HSE06@PBE run on GeSi2 [C2/c], (001) surface, 16.2 Å film, hydrogen-capped finished: calculated E_g = 1.17 eV
PBE+D3(BJ) run on MoTaSe₄ [Cm, monoclinic], two-dimensional (2D) nanosheet, 1 layer finished: formation energy from the elements = -0.61 eV atom⁻¹
r²SCAN+D3(BJ) run on CrB-type calcium monosilicide, antimony at the silicon position (Sb_Si), 25% Sb (remark: doubtful: the average over energy may be far from the value at the Fermi level itself, and can even change the other way) finished: DOS within ~0.4 eV of E_F = 0.416 states/eV per atom
HSE06@PBE run on AlGaInN₃ (010) [Cm, monoclinic], 6.5 Å film finished: ionization potential = 6.33 eV
HSEsol run on galena (PbS) [Fm-3m], (001) surface, 15.0 Å film finished: EA = 3.51 eV; vs experiment: PbS (Fm-3m): electron affinity = 4.6 eV (300 K)
PET-OMAD-S (machine-learned potential) run on B4P2AsBi [Pmm2] finished: cell volume per atom = 13.8 Å^3/atom
r2SCAN meta-GGA run on Sn₂Ge₅Si [P3m1, trigonal] finished: DOS within ~0.4 eV of E_F = 0.089 states/eV per atom
r2SCAN meta-GGA run on Mg₄Se₃Te [P3m1, trigonal] finished: calculated maximum gap around the Fermi energy = 2.316 eV, calculated energy gap between occupied and unoccupied states = 2.316 eV
HSE06+D3(BJ) run on Ga₃As₂Sb (010) [Imm2, orthorhombic], 12.5 Å film finished: EA = 3.73 eV
DFT (PBEsol) run on WSSe, bromine at the sulfur position (Br_S) in a sheet, 1 in 12 (remark: doubtful) finished: energy of substitution = 1.85 eV
DFT (PBE) run on Ag₂BaGeSe₄ [I222, orthorhombic] finished: calculated E_g = 0.00 eV; vs experiment: band gap = 1.57 eV (298 K, diffuse reflectance)
HSE06@PBE run on 2H-silicon carbide (112̄0), 4.6 Å film, hydrogen-capped finished: ionization potential = 6.13 eV
PET-OMat-S (machine-learned potential) run on TiWGe2Si2 [F222] finished: wavenumber of the lowest-lying optical phonon at the Brillouin zone centre (negative if imaginary) = 104.8 cm⁻¹
HSE06@PBE run on β-Ge3N4 [P63/m], C substituting for N (site 1 of 2), 1 in 16 finished: calculated energy gap between occupied and unoccupied states = 1.800 eV, total spin magnetic moment of the cell = 1 μB, largest atomic spin magnetic moment = 0.244 μB
r2SCAN meta-GGA run on BGaAlP₃ (010) [Imm2, orthorhombic], 3.6 Å film finished: ionization potential = 5.41 eV
LDA+U run on delafossite copper indium oxide (112̄0) [R3̄m, rhombohedral], 6.7 Å film finished: calculated E_g = 0.48 eV
WC run on Ti₃SiO₈ [P4̄m2, tetragonal], arsenic at the oxygen position (As_O) (next to 2 Ti), 1 in 16 finished: calculated maximum gap around the Fermi energy = 1.264 eV, calculated energy gap between occupied and unoccupied states = 0.325 eV
PET-OMAD-S (machine-learned potential) run on NbTaO₅ [Pm, monoclinic], zirconium at the tantalum position (Zr_Ta), 1 in 4 finished: energy of substitution = 0.56 eV
r2SCAN meta-GGA run on Sc3Ga2N5 [I4/mmm] finished: electron effective mass = 0.30 m0
r2SCAN meta-GGA run on Ti₂SiGe [Pmma, orthorhombic] finished: DOS within ~0.4 eV of E_F = 0.480 states/eV per atom
DFT (PBEsol) run on Os₂LuSi₂ (100) [I4/mmm, tetragonal], 6.2 Å film finished: DOS within ~0.2 eV of E_F = 0.758 states/eV per atom
r2SCAN meta-GGA run on AlBaSiH (112̄0) [P3m1, trigonal], 10.8 Å film finished: ionization potential = 3.82 eV
DFT-LDA run on Al₂Ta₃Sc₃N₂ [Amm2, orthorhombic] finished: DOS within ~0.4 eV of E_F = 0.574 states/eV per atom
DFT (PBEsol) run on CdPdO₃ (010) [Cc, monoclinic], 14.2 Å film finished: nearest-neighbor distance averaged over all atoms = 1.959 angstrom, distance between the top and bottom atomic planes of the slab = 12.33 angstrom, shortest interatomic distance = 1.872 angstrom